{"formula": "CuGeAsS", "sg": "#160", "xc": "PBEsol", "remark": "without LO-TO splitting", "highest zone-center phonon frequency [cm⁻¹]": 364}
{"formula": "Sc2MoGa5", "sg": "#107", "xc": "PBEsol", "remark": "without LO-TO splitting", "highest zone-center phonon frequency [cm⁻¹]": 302}
{"formula": "NbVB2", "sg": "#38", "xc": "PBEsol", "remark": "without LO-TO splitting", "highest zone-center phonon frequency [cm⁻¹]": 731}
{"formula": "Rb2LiTlCl6", "sg": "#225", "xc": "PBEsol", "remark": "without LO-TO splitting", "highest zone-center phonon frequency [cm⁻¹]": 275}
{"formula": "CdZn2S2Te", "sg": "P3m1", "xc": "Stillinger-Weber (force field)", "remark": "without LO-TO splitting", "highest zone-center phonon frequency [cm⁻¹]": 425}
{"formula": "CaHgI2", "sg": "#166", "xc": "LDA", "remark": "without LO-TO splitting", "highest zone-center phonon frequency [cm⁻¹]": 224}
{"formula": "ordered ZnS0.5Se0.25Te0.25", "sg": "#6", "case": "+1.6% uniaxial strain along [100]", "xc": "r²SCAN", "remark": "without LO-TO splitting", "highest zone-center phonon frequency [cm⁻¹]": 304}
{"formula": "ZnCdSn3O8", "sg": "#8", "xc": "PBEsol", "remark": "without LO-TO splitting", "highest zone-center phonon frequency [cm⁻¹]": 648}
{"formula": "NaCl-type ScSe", "case": "+1.5% biaxial strain in the (110) plane, other dimensions held", "xc": "PBEsol", "remark": "without LO-TO splitting", "highest zone-center phonon frequency [cm⁻¹]": 236}
{"formula": "Li2CaSiS4", "sg": "I-42m", "xc": "PBEsol", "remark": "without LO-TO splitting", "highest zone-center phonon frequency [cm⁻¹]": 514}
{"formula": "MgBeZn4Te6", "sg": "#156", "xc": "r²SCAN", "remark": "without LO-TO splitting", "highest zone-center phonon frequency [cm⁻¹]": 467}
{"formula": "ordered In0.75Ga0.25Se0.5S0.5", "sg": "#160", "xc": "PET-OMat-S+D3(BJ) (machine-learned potential)", "remark": "without LO-TO splitting", "highest zone-center phonon frequency [cm⁻¹]": 285}
{"formula": "Ca2SnTe3", "sg": "Immm", "case": "-1% uniaxial strain along [010]", "xc": "r²SCAN", "remark": "without LO-TO splitting", "highest zone-center phonon frequency [cm⁻¹]": 177}
{"formula": "rutile-type ZrO2", "sg": "#136", "xc": "HSE06", "remark": "without LO-TO splitting", "highest zone-center phonon frequency [cm⁻¹]": 787, "measured": "ZrO2 (monoclinic, P21/c): highest zone-centre phonon 753 cm⁻¹ (powder, Raman spectroscopy)"}
{"formula": "BeZnGe2As4", "sg": "#82", "case": "+2.25% shear strain between [100] and [001]", "xc": "HSE06", "remark": "without LO-TO splitting", "highest zone-center phonon frequency [cm⁻¹]": 519}
{"formula": "TeS", "sg": "#1", "xc": "PBEsol", "remark": "without LO-TO splitting", "highest zone-center phonon frequency [cm⁻¹]": 387}
{"formula": "CuBi2F8", "sg": "#12", "xc": "r²SCAN", "remark": "without LO-TO splitting", "highest zone-center phonon frequency [cm⁻¹]": 547}
{"formula": "LuBrI2", "sg": "#11", "case": "-0.75% biaxial strain in the (010) plane", "xc": "r2SCAN+D3(BJ)", "remark": "without LO-TO splitting", "highest zone-center phonon frequency [cm⁻¹]": 164}
{"formula": "TiW2O8", "sg": "#164", "xc": "r2SCAN+D3(BJ)", "remark": "without LO-TO splitting", "highest zone-center phonon frequency [cm⁻¹]": 1064}
{"formula": "Ca2Pb3O8", "sg": "C2/m", "case": "at 15 GPa", "xc": "PBEsol", "remark": "without LO-TO splitting", "highest zone-center phonon frequency [cm⁻¹]": 614}
{"formula": "SnF3", "sg": "C2/m", "xc": "r2SCAN+D3(BJ)", "remark": "without LO-TO splitting", "highest zone-center phonon frequency [cm⁻¹]": 529}
{"formula": "LiC2N3", "sg": "Cmcm", "xc": "HSE06+D3", "remark": "without LO-TO splitting", "highest zone-center phonon frequency [cm⁻¹]": 2448}
{"formula": "BaPdTe", "sg": "#187", "xc": "PBEsol", "remark": "without LO-TO splitting", "highest zone-center phonon frequency [cm⁻¹]": 155}
{"formula": "AuCOBr", "sg": "#59", "xc": "rVV10", "remark": "without LO-TO splitting", "highest zone-center phonon frequency [cm⁻¹]": 2091}
{"formula": "ordered InP0.25As0.25Sb0.5", "sg": "#25", "case": "at 1.5 GPa", "xc": "PET-OMat-S (machine-learned potential)", "remark": "without LO-TO splitting", "highest zone-center phonon frequency [cm⁻¹]": 275}
{"formula": "ScAg5", "sg": "P4/mmm", "xc": "PET-OMat-S (machine-learned potential)", "remark": "without LO-TO splitting", "highest zone-center phonon frequency [cm⁻¹]": 189}
{"formula": "InN", "sg": "#187", "xc": "PBEsol", "remark": "without LO-TO splitting", "highest zone-center phonon frequency [cm⁻¹]": 296, "measured": "InN (F-43m): highest zone-centre phonon 457 cm⁻¹ (film, Raman scattering)"}
{"formula": "Fr2KAsH2F4", "sg": "#139", "xc": "PET-MAD-S 1.6 (machine-learned potential)", "remark": "without LO-TO splitting", "highest zone-center phonon frequency [cm⁻¹]": 1225}
{"formula": "MgLaPd2Al", "sg": "#119", "xc": "PET-OMat-S (machine-learned potential)", "remark": "without LO-TO splitting", "highest zone-center phonon frequency [cm⁻¹]": 292}
{"formula": "NiS2", "sg": "#164", "xc": "LDA", "remark": "doubtful: it relaxed to a cell whose proportions differ from the given one's by over 8%; without LO-TO splitting", "highest zone-center phonon frequency [cm⁻¹]": 354, "measured": "NiS2 (Pa-3): highest zone-centre phonon 490 cm⁻¹ (Raman)"}
{"formula": "K3Ta2BiO9", "sg": "#164", "xc": "PBEsol", "remark": "without LO-TO splitting", "highest zone-center phonon frequency [cm⁻¹]": 870}
{"formula": "RbLuS2", "sg": "P63/mmc", "xc": "r²SCAN", "remark": "without LO-TO splitting", "highest zone-center phonon frequency [cm⁻¹]": 292}